First-principles data

orthoferrite FeTmO3; r2SCAN+rVV10; volume: 10.8 Å³/atom [measured: volume 11.10 Å³/atom (diffraction)]
CuCa2O3 (Immm, orthorhombic); HSE06; Debye temperature: 574 K [measured: Debye temperature 513 K (polycrystal, calorimetric, heat capacity fit)]
ZrSeS (P3m1, trigonal); r2SCAN+D4; volume: 24.6 Å³/atom
Sn3Zr5 (P63/mcm, hexagonal); vdW-DF-cx; volume: 22.2 Å³/atom